{"formula": "trigonal BiTiRuO6", "sg": "P312", "xc": "r2SCAN with the gap of HSE06, with independent particles", "imaginary part of the film's refractive index at 365 nm": 0.82, "refractive index n of the film at 365 nm": 3.03}
{"formula": "monoclinic LiBiSi2O6", "sg": "C2/c", "xc": "HSE06", "calculated direct gap E_g^dir [eV]": 5.12, "calculated band gap with SOC [eV]": 4.68, "calculated density [g/cm^3]": 5.19, "signed distance to the hull of all other phases (positive above) [meV per atom]": 43}
{"formula": "lacunar spinel GaTi4S8", "xc": "r²SCAN", "bulk modulus B [GPa]": 69}
{"formula": "monoclinic Cu2HgSiSeS3", "sg": "Cm", "xc": "r2SCANh", "high-frequency dielectric constant": 7.63, "lowest Γ-point optical vibrational wavenumber [cm^-1]": 40, "highest optical phonon frequency for q → 0 including the nonanalytic term [cm^-1]": 525}
{"formula": "triclinic Cu3Ta2O8", "sg": "P-1", "xc": "r2SCAN+U", "G [GPa]": 59, "Young's modulus E [GPa]": 153}
{"formula": "CaTiAs2", "sg": "R-3m", "xc": "r²SCAN", "volume [A^3/atom]": 21.2}
{"formula": "tetragonal HfIn", "sg": "P4/mmm", "case": "(110) face", "xc": "r²SCAN", "work function φ [eV]": 3.97}
{"formula": "delafossite CuGaO2", "sg": "R-3m", "lab value": "bulk modulus = 202 GPa (delafossite, powder)", "xc": "r2SCAN+rVV10", "bulk modulus B [GPa]": 179}
{"formula": "orthorhombic CaTi2O4", "sg": "Cmcm", "xc": "HSE06", "remark": "without scattering by spins", "κ_L along a at 300 K (HSE06, BTE) [W/m·K]": 13.47, "BTE-calculated LTC along the b axis at 300 K using HSE06 [W/m·K]": 10.96, "c-axis κ_l at T = 300 K obtained by solving the BTE at the HSE06 level [W/m·K]": 10.62, "HSE06-BTE average κ_lat at 300 K with no isotope scattering [W/m·K]": 11.81, "largest principal value of the lattice thermal conductivity tensor at 300 K (HSE06, phonon BTE) [W/m·K]": 13.47}
{"formula": "monoclinic Ni8Ir3", "sg": "C2/m", "xc": "r²SCAN", "formation energy per atom [eV per atom]": 0.04}
{"formula": "rhombohedral CdAlAsSe", "sg": "R3m", "case": "temperature: 300", "xc": "Boltzmann equation in PBEsol", "mean κ_L at 300 K (BTE, PBEsol) [W/m·K]": 9.90, "smallest principal value of the PBEsol BTE lattice thermal conductivity tensor at 300 K [W/m·K]": 8.07, "ratio of κ_ph in the most conductive direction to that in the least conductive (300 K, Boltzmann equation, PBEsol)": 1.34, "average phonon linewidth-to-frequency ratio at 300 K from the Boltzmann transport equation with PBEsol [%]": 1.06, "coherence fraction κ_C/κ_L at 300 K (PBEsol, BTE) [%]": 0.56}
{"formula": "monoclinic LiCaAlN2", "sg": "P21/c", "xc": "HSE06", "calculated direct gap E_g^dir [eV]": 4.04}
{"formula": "orthorhombic Mn6CoRu", "sg": "Cmmm", "xc": "Meep, on r2SCAN", "wire-grid polarizer extinction ratio at 193 nm [dB]": 12.7, "transmittance of the wire-grid polariser at a wavelength of 193 nm [%]": 27}
{"formula": "orthorhombic In5P3Te3", "sg": "Pmm2", "xc": "Boltzmann equation in the hybrid HSE06", "remark": "k-mesh untested", "HSE06 Boltzmann-transport lattice thermal conductivity anisotropy (highest/lowest direction) at 300 K": 3.10, "phonon thermal conductivity κ_ph at 300 K in the direction of poorest heat conduction, calculated with HSE06 [W/m·K]": 2.23, "orientationally averaged κ_ph at T = 300 K from the BTE with HSE06 force constants [W/m·K]": 4.08}
{"formula": "monoclinic MgAs2", "sg": "P21/c", "xc": "r2SCAN+rVV10", "G [GPa]": 18, "Young's modulus E [GPa]": 47}
{"formula": "orthorhombic NaGdTiO4", "sg": "Pbcm", "xc": "r2SCAN+U", "G [GPa]": 53, "Young's modulus E [GPa]": 138}
{"formula": "trigonal CdIn2Se4", "sg": "P-3m1", "case": "(0001) face", "xc": "r2SCAN+rVV10", "VBM depth below vacuum [eV]": 4.84}
{"formula": "tetragonal AuGaSn", "sg": "P4/nmm", "xc": "r²SCAN", "electrical resistivity at 300 K [μΩ·cm]": 18.2}
{"formula": "MnGa2Se4", "sg": "I-42m", "lab value": "MnGa2Se4 (I-4): optical gap = 2.5 eV (at 298 K, from a Tauc plot of absorption, on a single crystal), band gap = 2.5 eV (single crystal, 298 K, optical absorption edge)", "xc": "HSE06", "calculated direct gap E_g^dir [eV]": 1.98, "calculated band gap with SOC [eV]": 1.90}
{"formula": "Sm6MgGe2S14", "sg": "P3", "xc": "r²SCAN", "ε_s": 15.9}
{"formula": "tetragonal RuPt3", "sg": "P4/mmm", "xc": "r²SCAN", "volume [A^3/atom]": 14.8}
{"formula": "Gd5Ru2O12", "sg": "C2/m", "xc": "r²SCAN", "remark": "without scattering by spins", "lattice contribution to the thermal conductivity along a at 300 K (Boltzmann transport, r2SCAN functional) [W/m·K]": 8.92, "lattice thermal cond. κ_latt ∥ b (T = 300 K, r2SCAN, Boltzmann eq.) [W/m·K]": 11.47, "c-axis phonon thermal conductivity κ_ph at T = 300 K (Boltzmann transport equation, r²SCAN meta-GGA) [W/m·K]": 8.09, "directionally averaged lattice thermal conductivity κ_l at 300 K for a monoisotopic composition (Peierls–Boltzmann equation, r2SCAN) [W/m·K]": 9.67, "lattice contribution to the thermal conductivity at 300 K, maximized over direction (Boltzmann equation, r2SCAN functional) [W/m·K]": 11.47}
{"formula": "orthorhombic MgZn2N2", "sg": "Ibca", "case": "(101) face", "xc": "r²SCAN", "surface energy σ [J m-2]": 1.31}
{"formula": "rhombohedral In4SnSe8", "sg": "R3m", "xc": "r2SCAN+rVV10", "formation energy per atom [eV per atom]": -0.61}
{"formula": "perovskite CaMnO3", "sg": "Pnma", "case": "temperature: 300", "lab value": "thermal conductivity = 4.15 W/(m K) (295 K), thermal conductivity = 3.5 W/(m K) (orthorhombic perovskite, undoped, approximate)", "xc": "HSE06", "remark": "without scattering by spins", "largest principal value of the lattice thermal conductivity tensor at 300 K (HSE06, phonon BTE) [W/m·K]": 9.13, "HSE06-BTE average κ_lat at 300 K with no isotope scattering [W/m·K]": 8.91, "κ_L along a at 300 K (HSE06, BTE) [W/m·K]": 8.93, "BTE-calculated LTC along the b axis at 300 K using HSE06 [W/m·K]": 9.13, "c-axis κ_l at T = 300 K obtained by solving the BTE at the HSE06 level [W/m·K]": 8.48}
{"formula": "Mg5CdO6", "sg": "P-3m1", "xc": "r²SCAN", "calculated density [g/cm^3]": 4.61, "signed distance to the hull of all other phases (positive above) [meV per atom]": 34, "cohesion energy [eV per atom]": 4.88}
{"formula": "rhombohedral Sb2Te2S", "sg": "R-3m", "xc": "strained cells' levels (r2SCAN, without spin-orbit coupling)", "conduction-band deformation potential [eV]": 5.2}
{"formula": "rhombohedral RbSc(SeO3)2", "sg": "R-3m", "xc": "r²SCAN", "calculated density [g/cm^3]": 3.86, "signed distance to the hull of all other phases (positive above) [meV per atom]": 104, "cohesion energy [eV per atom]": 4.47}
{"formula": "In2HfS3", "sg": "P21/m", "case": "(10-2) surface", "xc": "r2SCAN+rVV10", "surface energy σ [J m-2]": 0.26}
{"formula": "tetragonal CuHg2AlTe4", "sg": "I-4", "case": "temperature: 300", "xc": "Boltzmann equation in the hybrid HSE06", "orientationally averaged κ_ph at T = 300 K from the BTE with HSE06 force constants [W/m·K]": 1.55, "lowest principal lattice thermal conductivity (LTC) at 300 K from an HSE06 phonon BTE calculation [W/m·K]": 1.51, "HSE06 Boltzmann-transport lattice thermal conductivity anisotropy (highest/lowest direction) at 300 K": 1.08, "avg. phonon linewidth/frequency (300 K, BTE, HSE06) [%]": 3.40, "wave-like tunneling fraction of κ_L at 300 K from the Boltzmann transport equation with HSE06 [%]": 4.00}
{"formula": "rhombohedral La2ZnNiO6", "sg": "R-3", "xc": "r²SCAN", "net spin moment [μ_B/atom]": 0.00}
{"formula": "rhombohedral Nb6Cu7", "sg": "R-3m", "xc": "r²SCAN", "volume [A^3/atom]": 14.4}